Simulation summary

Crystal	Symmetry	System	Functional	Result	measured
Hf4CuIn2	Cmmm	-	r2SCAN	density 11.90 g/cm³; energy above competing phases 75 meV/atom; cohesive energy 5.04 eV/atom; states at Fermi level 0.80 per eV per atom	-
ScTiBeSi2	P4/mbm	-	r2SCAN	volume 15.0 Å³/atom	-
Sc6Be16Ge7	P-6	-	r2SCAN	formation energy -0.36 eV/atom	-
Na4Co5S10	C2/m	-	r2SCAN	density 3.68 g/cm³; energy above competing phases 16 meV/atom; cohesive energy 3.79 eV/atom; states at Fermi level 0.61 per eV per atom	-
In3AlF6	Immm	-	r2SCAN	density 4.53 g/cm³; energy above competing phases 83 meV/atom; cohesive energy 4.19 eV/atom	-
EuBe2Ge2	P4/nmm	-	r2SCAN	largest atomic moment 6.74 μB; magnetisation 0.97 T; size of the spin polarisation at Fermi level 57 %; lead of parallel spins over the best other order 0.0 meV per magnetic atom	-
PbHfF6	R-3m	-	HSE06	formation energy -3.32 eV/atom	-
MoSeCl3	C2/m	-	r2SCAN+rVV10	volume 23.5 Å³/atom	MoSeCl3 (C2/c): volume 24.53 Å³/atom (293 K, diffraction)
TaNiB	P-62m	-	r2SCAN	magnetic moment 0.00 μB/atom	-
SbPS4	I41	-	PBE	formation energy -0.18 eV/atom	-
Mn3S4	P-1	-	PBEsol+DMFT at 600 K	magnetic ions' share of the states at the poorer edge of that gap 23 %	-
NaEuAu5Si3	P4mm	-	r2SCAN	formation energy -0.38 eV/atom	-
Li2BeB	F-43m	-	PBE	density 1.62 g/cm³; energy above competing phases 294 meV/atom; cohesive energy 3.10 eV/atom; states at Fermi level 0.24 per eV per atom	-
LiIr2P2	P3121	-	r2SCAN	magnetic moment 0.00 μB/atom	-
SrGe2O5	P-1	-	HSE06	magnetic moment 0.00 μB/atom	-
Li2Cr2Si2O11	P1	-	HSE06	computed least direct gap 4.14 eV	-
PbBiO2Br	P4/mmm	-	HSE06	computed least direct gap 1.63 eV	PbBiO2Br (alloy, I4/mmm): band gap 2.64 eV (optical absorption)
NaBaFeIrO6	R3	-	r2SCAN+U	density 6.84 g/cm³; energy above competing phases 41 meV/atom	-
GdRh2S	Cmcm	-	r2SCAN	bulk modulus 108 GPa	-
ZrCoGe	P4/nmm	no spin	r2SCAN	bulk modulus 163 GPa	-
CaSc2ThO6	R3	-	HSE06	magnetic moment 0.00 μB/atom	-
Ag2PdCl4	Cmce	-	r2SCAN	computed band gap 1.14 eV	-
BaSr2BN3	P4mm	-	HSE06	computed least direct gap 1.78 eV	-
TiSnSb	Fddd	-	r2SCAN	bulk modulus 87 GPa	-
CrIClF	Fddd	-	r2SCAN+U	formation energy -1.61 eV/atom	-
NiVO3	Pnma	-	r2SCAN+rVV10	formation energy -2.10 eV/atom	-
UO2(O2)·4H2O	C2/c	-	r2SCAN	magnetic moment 0.00 μB/atom	-
CuSnF8	Cmmm	-	optB86b-vdW	formation energy -1.71 eV/atom	-
FeSbOF6	Cc	-	PBE+U	density 3.55 g/cm³	-
Ba2NiTeO6	Fm-3m	-	r2SCAN	density 6.94 g/cm³; energy above competing phases 12 meV/atom; cohesive energy 4.91 eV/atom	-
CeNi9Si4	I4/mcm	compare: elements	PBE	volume in PBE 12.50 Å³ per atom; formation energy in PBE -0.582 eV per atom; largest moment on an atom in PBE 0.00 μB	volume 12.59 Å³/atom (diffraction)
Tl4MnS3	P3m1	-	r2SCAN	computed band gap 0.25 eV	-